Simulation summary

DFT (PBEsol) gives Zn2Cd4SeTe5 (No. 156) a lowest q = 0 optical phonon frequency ν_opt (minus sign if imaginary) of 20.20 1/cm.

r2SCAN meta-GGA predicts that caesium zirconium chloride (No. 164) has a static dielectric constant ε0 of 7.1.

SG4 gives TiGeO4 (I-4m2) (-2.4% biaxial strain in the (110) plane) (remark: without LO-TO splitting) a highest-frequency Γ mode without LO–TO splitting of 757 1/cm.

HSE06 hybrid DFT predicts that MnP-type tungsten monophosphide (biaxial ε∥ = +1%, (010) plane) has a volume per atom of 14.5 Å³/atom. Experiment gives unstrained WP (Pnma) a volume of 14.39 Å³/atom (diffraction).

SOGGA predicts that In2BP3 (I-4m2) has an elastic stiffness c44 of 46.91 GPa, a Hill-averaged Poisson ratio of 0.309, an empirically estimated Vickers hardness of 5.852 GPa, a longitudinal wave velocity of the polycrystalline aggregate of 5.485 km/s, a transverse acoustic velocity vT in polycrystalline form of 2.886 km/s and an elastic-constant Debye temperature TD of 355.0 K.

r2SCAN meta-GGA predicts that Ag2HgSiO4 (Pmn21) has an enthalpy of formation of -1.23 eV atom⁻¹.

SOGGA gives GeSi10C (No. 156) (biaxial ε∥ = -2%, (0001) plane) (remark: without LO-TO splitting) a highest-frequency Γ mode without LO–TO splitting of 717 1/cm.

HSE06 hybrid DFT predicts that Ba2PbSrO4 (No. 65) has a volume per atom of 19.3 Å³/atom.

DFT (PBEsol) gives AgBa2ReO6 (No. 225) a longitudinal wave velocity of the polycrystalline aggregate of 4.325 km/s, a transverse acoustic velocity vT in polycrystalline form of 1.807 km/s and an elastic-constant Debye temperature TD of 248.2 K.

r2SCAN+rVV10 gives NbPt2S3Se3 (P3m1) a calculated band-gap energy of 0.00 eV.

HSE06 hybrid DFT gives Ga2AlPAs2 (No. 156) (pressure: 8 GPa) a calculated band-gap energy of 1.76 eV.

HSEsol+SOC gives La2TaNb3Ru4 (No. 21) a calculated band-gap energy of 0.00 eV.

SCAN+rVV10 predicts that Cs2SiS3 (No. 12) (uniaxial strain ∥ [010]: -0.75%) has a calculated smallest direct gap of 3.410 eV.

HSE06 hybrid DFT gives RuO2 (P42/mnm) (+3% biaxial strain in the (110) plane) a lowest q = 0 optical phonon frequency ν_opt (minus sign if imaginary) of 201.0 1/cm.

DFT (PBEsol) predicts that Ti2Mo (No. 123) has a ρλ along the c-axis of 13.76 10⁻¹⁶ Ω m².

rMS-RPBEl gives Hf4Nb4NiPd3 (No. 107) (remark: doubtful: it includes the strain energy of another functional's geometry) an enthalpy of formation of -0.39 eV atom⁻¹.

TM predicts that TaBiO5 (No. 15) has a volume per atom of 16.6 Å³/atom.

DFT (PBEsol) predicts that Ta3W4Ru (Pmm2) has a D(E) averaged from about 0.2 eV below to about 0.2 eV above EF of 0.728 states/eV per atom, a shear modulus (VRH average) of 99.11 GPa, a Young's modulus (Voigt–Reuss–Hill average) of 265.1 GPa, a Hill-averaged Poisson ratio of 0.338, a longitudinal wave velocity of the polycrystalline aggregate of 4.804 km/s and a transverse acoustic velocity vT in polycrystalline form of 2.379 km/s.

PET-OMAD-S (machine-learned potential) gives Lu2AuCuGe2 (No. 156) (remark: without LO-TO splitting) a highest-frequency Γ mode without LO–TO splitting of 202 1/cm.

BEEF-vdW gives Ti2Au3 (P4/nmm) an enthalpy of formation of -0.36 eV atom⁻¹.

mBEEF gives wakefieldite (yttrium vanadate) an enthalpy of formation of -3.32 eV atom⁻¹.

MACE-MPA-0 (machine-learned potential) gives L12 Ni3In (uniaxial strain ∥ [001]: +2.4%, transverse dimensions constant) a lowest q = 0 optical phonon frequency ν_opt (minus sign if imaginary) of 102.3 1/cm.

DFT-LDA gives ZrVS3Te (P3m1) a calculated band-gap energy of 0.00 eV.

HSE06+D3(BJ) gives Hf2TeSeS8 (P-1) a calculated band-gap energy of 0.92 eV.

r2SCAN meta-GGA predicts that K2Al2P2S (C2/m) (remark: without LO-TO splitting) has a highest-frequency Γ mode without LO–TO splitting of 450 1/cm.

SG4 gives Ti3CuN2 (P63/mmc) a D(E) averaged from about 0.4 eV below to about 0.4 eV above EF of 0.637 states/eV per atom.

DFT (PBEsol) gives MgAg2Cu (No. 139) an elastic stiffness c13 of 91.71 GPa, an elastic stiffness c33 of 112.9 GPa, an elastic stiffness c44 of 58.25 GPa, a Hill-averaged Poisson ratio of 0.353, a longitudinal wave velocity of the polycrystalline aggregate of 4.238 km/s and a transverse acoustic velocity vT in polycrystalline form of 2.022 km/s.

HSE06 hybrid DFT gives HfCuPd3Zn (No. 160) a calculated band-gap energy of 0.00 eV.

rev-vdW-DF2 gives cadmium carbodiimide (No. 166) a calculated band-gap energy of 2.22 eV.

vdW-DF3-opt1 predicts that CaPdTe (P-6m2) has a calculated band-gap energy of 0.00 eV.

AFQMC gives GaSn3C3N (Pm) an atomisation energy per atom of 4.671 eV atom⁻¹.

r2SCAN meta-GGA predicts that RuAu3 (No. 187) (remark: doubtful: the run may have ended in a false, metastable or unconverged electronic or spin state) has a D(E) averaged from about 0.2 eV below to about 0.2 eV above EF of 1.117 states/eV per atom, an average band velocity magnitude at EF of 3.520 10⁵ m/s and a maximum local spin moment of 0.005 μB.